Simulation summary

We ran r2SCAN+D4 on H2N2O6Cl2 (#2) and found that its energy above the lowest-energy combination of other phases is 33 meV per atom.

When In2TiBr6 (P4/mnc) is calculated with r2SCAN+rVV10 (remark: the crystal is unstable), the energy required to release solid Br is 1.04 eV atom⁻¹.

When YPdPt2 (P4/mmm) is calculated with r2SCAN, the cell volume per atom is 17.2 Å³/atom.

We ran r2SCAN+rVV10 on Co2(SO4)(OH)4·H2O (#15) and found that its cell volume per atom is 9.3 Å³/atom.

We ran r2SCAN+U on Cs3CoFeO5 (cesium cobalt iron oxide) (#36) and found that its largest atomic magnetic moment is 3.49 μ_B, its magnetisation μ0M is 0.00 T and its magnetic energy difference ΔE = E_other − EFM (lowest-energy other order) is -387 meV per magnetic atom.

When KTaO3 (potassium tantalum oxide) (#148) is calculated with r2SCAN, the calculated energy gap is 5.06 eV. Experiment gives KTaO3 (Pm-3m) a band gap of 3.6 eV (n-type).

We ran r2SCAN on K4Pt3O8 (R-3m) and found that its cell volume per atom is 13.7 Å³/atom.

We ran r2SCAN+rVV10 on GaCsSe2-mC16 (#15) and found that its density ρ is 4.50 g/cm3, its energy above the lowest-energy combination of other phases is 24 meV per atom and its cohesive energy (E_coh) is 3.46 eV atom⁻¹.

When Ag3SbS4 (#121) is calculated with r2SCAN+rVV10, the magnetic moment per atom is 0.00 μB per atom.

We ran r2SCAN on K3NiO2(O2)2 (C2/c) and found that its cell volume per atom is 18.7 Å³/atom.

We ran r2SCAN on WMnAl4 (P6422) and found that its largest atomic magnetic moment is 3.17 μ_B, its magnetisation μ0M is 0.39 T, its abs(P(EF)) is 88 % and its magnetic energy difference ΔE = E_other − EFM (lowest-energy other order) is 56 meV per magnetic atom.

When TaOsGe (tantalum osmium germanide) (#62) is calculated with PBE, the magnetic moment per atom is 0.00 μB per atom.

When Na2O2 (sodium oxide) (#189) is calculated with r2SCAN, the shear modulus μ is 35.1 GPa and the modulus of elasticity is 87 GPa.

We ran r2SCAN+rVV10 on LiSrScTe3 (lithium strontium scandium telluride) (#63) and found that its bulk modulus is 41 GPa.

We ran r2SCAN+rVV10 on KNaTeO3·3H2O (#159) and found that its density ρ is 3.06 g/cm3, its energy above the lowest-energy combination of other phases is -18 meV per atom and its cohesive energy (E_coh) is 3.71 eV atom⁻¹.

When HfCo3B2 (hafnium cobalt boride) (#191) (compare: mixture) is calculated with LDA, the LDA equilibrium volume is 9.68 Å³/atom and the LDA-calculated formation enthalpy ΔHf at 0 K is -0.686 eV atom⁻¹. Experimentally, it has a volume of 10.27 Å³/atom (diffraction).

We ran r2SCANh on Li3CuO2 (lithium copper oxide) (#58) and found that its magnetic moment per atom is 0.00 μB per atom.

When CmBO3 (#19) is calculated with r2SCAN+rVV10, the density ρ is 9.34 g/cm3 and the cohesive energy (E_coh) is 6.98 eV atom⁻¹.

We ran PBE on Sc4Ir2Ga3 (P-3m1) and found that its magnetic moment per atom is 0.00 μB per atom.

We ran DD-RSH-CAM with spin-orbit coupling on sphalerite (ZnS) and found that its calculated energy gap is 3.95 eV. Experimentally, ZnS (F-43m) has a band gap of 3.68 eV (cubic, 298 K).

We ran r2SCAN on Li3Mg2Hf2B2 (P-6m2) and found that its density ρ is 4.58 g/cm3, its energy above the lowest-energy combination of other phases is 40 meV per atom, its cohesive energy (E_coh) is 4.03 eV atom⁻¹ and its DOS at the Fermi level is 0.36 per eV per atom.

When LiMnRuBr6 (lithium manganese ruthenium bromide) (#149) (element: Ru) is calculated with r2SCAN+U+V (U and V by linear response), the largest atomic magnetic moment from r²SCAN+U+V is 4.60 μ_B.

When HfI3 (hafnium iodide) (#193) is calculated with r2SCAN+rVV10, the cell volume per atom is 37.1 Å³/atom.

When LiCdBr3 (lithium cadmium bromide) (#156) is calculated with HSE06, the calculated smallest direct gap is 3.77 eV.